Calculated properties

Experiment gives unstrained CdTe (F-43m) a volume of 34.01 Å³/atom (diffraction). DFT-r2SCAN predicts that rock-salt cadmium telluride (uniaxial strain ε = +0.8% along [001]) has a mean atomic volume of 28.3 Å³/atom.